crystal	symmetry	system	theory	result	experiment
alpha-rhodium(III) oxide	-	r²SCAN-relaxed geometry	r²SCAN with its own U and V	calculated Eg 3.5 eV	band gap = 1.4 eV (I)
PrPt	Pnma	-	OFR2	volume per atom 24 A^3/atom	-
VCo3	P63/mmc	-	vdW-DF3-opt2	volume per atom 11 A^3/atom	VCo3 (P6/mmm): volume = 11.21 Å³/atom (diffraction)
orthorhombic calcium stannate	-	-	revPBE+D3	compression modulus 147 GPa	bulk modulus = 163 GPa